{"formula": "CsCu3O2", "sg": "P-3m1", "case": "Ni_Cu center, 1 in 18", "xc": "HSE06", "computed widest band gap in the vicinity of the Fermi level [eV]": 2.794, "computed energy gap between occupied and unoccupied states [eV]": 2.794, "total magnetic moment per cell [μB]": 1, "largest on-site spin moment [μB]": 0.956}
{"formula": "Cd3Zn3S4Te2", "sg": "P3m1", "case": "neutral S vacancy (site 2 of 4), 36-atom cell", "xc": "HSE12s", "computed widest band gap in the vicinity of the Fermi level [eV]": 1.298, "computed energy gap between occupied and unoccupied states [eV]": 1.298}
{"formula": "Mg2PdO4", "sg": "Cmmm", "case": "Ir_Pd center, 1 in 4", "xc": "HSE06", "remark": "doubtful", "computed widest band gap in the vicinity of the Fermi level [eV]": 1.656, "computed energy gap between occupied and unoccupied states [eV]": 1.656}
{"formula": "Sn4PtS10", "sg": "P-3m1", "xc": "vdW-DF2", "computed widest band gap in the vicinity of the Fermi level [eV]": 0.827, "computed energy gap between occupied and unoccupied states [eV]": 0.827}
{"formula": "FrMnO6At", "sg": "P312", "case": "neutral Fr interstitial, 27-atom cell", "xc": "PBE0", "remark": "not the ground state; doubtful", "computed widest band gap in the vicinity of the Fermi level [eV]": 1.202}
{"formula": "K3LiIrO4", "sg": "C2/c", "case": "neutral K vacancy (9-fold site), 36-atom cell", "xc": "r²SCAN+D3(BJ)-ATM", "computed widest band gap in the vicinity of the Fermi level [eV]": 0.791, "computed energy gap between occupied and unoccupied states [eV]": 0.000}
{"formula": "Ni2VPO7", "sg": "Cm", "case": "Cr substituting for Ni, 1 in 6", "xc": "HSE06", "computed widest band gap in the vicinity of the Fermi level [eV]": 2.340, "computed energy gap between occupied and unoccupied states [eV]": 2.340, "total magnetic moment per cell [μB]": 14}
{"formula": "Sc6AlN7", "sg": "C2/m", "xc": "HSE06", "computed widest band gap in the vicinity of the Fermi level [eV]": 1.179, "computed energy gap between occupied and unoccupied states [eV]": 1.179}
{"formula": "In5Ga3P8", "sg": "R3m", "xc": "HSE06", "computed widest band gap in the vicinity of the Fermi level [eV]": 1.418, "computed energy gap between occupied and unoccupied states [eV]": 1.418}
{"formula": "SrPt4As6", "sg": "C2/c", "case": "Si_As center (site 2 of 3), 1 in 24", "xc": "HSE06", "computed widest band gap in the vicinity of the Fermi level [eV]": 0.296, "computed energy gap between occupied and unoccupied states [eV]": 0.000}
{"formula": "ordered In0.25Ga0.5Al0.25As", "sg": "I-4", "case": "neutral V_Ga center (site 1 of 2), 32-atom cell", "xc": "HSE06", "computed widest band gap in the vicinity of the Fermi level [eV]": 1.102, "computed energy gap between occupied and unoccupied states [eV]": 0.000}
{"formula": "AgCuIn2Se4", "sg": "I-42m", "case": "S_Se center, 1 in 16", "xc": "r²SCANh", "computed widest band gap in the vicinity of the Fermi level [eV]": 0.609, "computed energy gap between occupied and unoccupied states [eV]": 0.609, "observed": "AgCuIn2Se4 (alloy, I-42d): band gap = 1.14 eV (film, optical absorption)"}
{"formula": "Hf3Sn2S3Se7", "sg": "P3m1", "xc": "r²SCAN+D3(BJ)", "computed widest band gap in the vicinity of the Fermi level [eV]": 0.896, "computed energy gap between occupied and unoccupied states [eV]": 0.896}
{"formula": "MnHgC4N4Se4", "sg": "P1", "case": "S_Se center, 1 in 8", "xc": "r²SCAN+rVV10", "computed widest band gap in the vicinity of the Fermi level [eV]": 2.266, "computed energy gap between occupied and unoccupied states [eV]": 2.266}
{"formula": "Cs4In2SeCl9", "sg": "Cm", "case": "close pair", "xc": "r2SCAN", "computed widest band gap in the vicinity of the Fermi level [eV]": 1.864, "computed energy gap between occupied and unoccupied states [eV]": 1.864}
{"formula": "Ba2ThCu2S5", "sg": "C2/m", "case": "Mg_Cu center, 1 in 6", "xc": "HSE06", "computed widest band gap in the vicinity of the Fermi level [eV]": 1.719, "computed energy gap between occupied and unoccupied states [eV]": 0.000, "observed": "undoped Ba2ThCu2S5 (C2/m): band gap = 1.86 eV (single crystal, single-crystal optical measurement)"}
{"formula": "MgCd2S3", "sg": "P3m1", "case": "Ga_Cd center (site 4 of 4), 1 in 12", "xc": "AM05", "computed widest band gap in the vicinity of the Fermi level [eV]": 1.232, "computed energy gap between occupied and unoccupied states [eV]": 0.000}
{"formula": "alpha-As2Te3", "sg": "C2/m", "case": "Al substituting for As (3-fold site), 1 in 12", "xc": "DD-RSH-CAM", "computed widest band gap in the vicinity of the Fermi level [eV]": 0.742, "computed energy gap between occupied and unoccupied states [eV]": 0.742, "observed": "undoped As2Te3 (monoclinic, C2/m): band gap = 1.0 eV (0 K)"}
{"formula": "ordered Cd0.375Zn0.625S0.625Se0.375", "sg": "P1", "case": "neutral V_Se center (next to 4 Zn), 32-atom cell", "xc": "HSE06", "computed widest band gap in the vicinity of the Fermi level [eV]": 2.050, "computed energy gap between occupied and unoccupied states [eV]": 2.050}
{"formula": "TlCu2TaS4", "sg": "Pm", "case": "Sb_Ta center, 1 in 4", "xc": "PBEsol", "remark": "doubtful: it relaxed to a cell whose proportions differ from the given one's by over 8%", "computed widest band gap in the vicinity of the Fermi level [eV]": 0.656, "computed energy gap between occupied and unoccupied states [eV]": 0.656}
{"formula": "chalcopyrite CuBS2", "case": "Re_Cu center, 1 in 8", "xc": "DD-r²SCANH", "remark": "doubtful: a missing or small moment may come from starting with too little spin, or none", "computed widest band gap in the vicinity of the Fermi level [eV]": 0.772, "computed energy gap between occupied and unoccupied states [eV]": 0.000, "total magnetic moment per cell [μB]": 0.000, "largest on-site spin moment [μB]": 0.000, "observed": "CuBS2 (I-42d): optical gap = 3.61 eV (at an unstated temperature, by diffuse reflectance, on a powder)"}
{"formula": "ordered In0.5Ga0.5S0.5Se0.5", "sg": "R3m", "xc": "M05-2X", "computed widest band gap in the vicinity of the Fermi level [eV]": 3.853, "computed energy gap between occupied and unoccupied states [eV]": 3.853}
{"formula": "ordered W0.75Mo0.25Se0.75Te1.25", "sg": "Cm", "case": "Cr_W center (site 2 of 3), 1 in 6", "xc": "rVV10", "computed widest band gap in the vicinity of the Fermi level [eV]": 0.656, "computed energy gap between occupied and unoccupied states [eV]": 0.656}
{"formula": "Cd4Zn2Se5Te", "sg": "Cm", "case": "neutral V_Zn center (next to 2 Se and 2 Te), 36-atom cell", "xc": "DD-RSH-CAM", "remark": "doubtful: a hybrid seldom loses a moment, so this one has probably kept a false state from its start", "computed widest band gap in the vicinity of the Fermi level [eV]": 1.393, "total magnetic moment per cell [μB]": 0.000, "largest on-site spin moment [μB]": 0.000}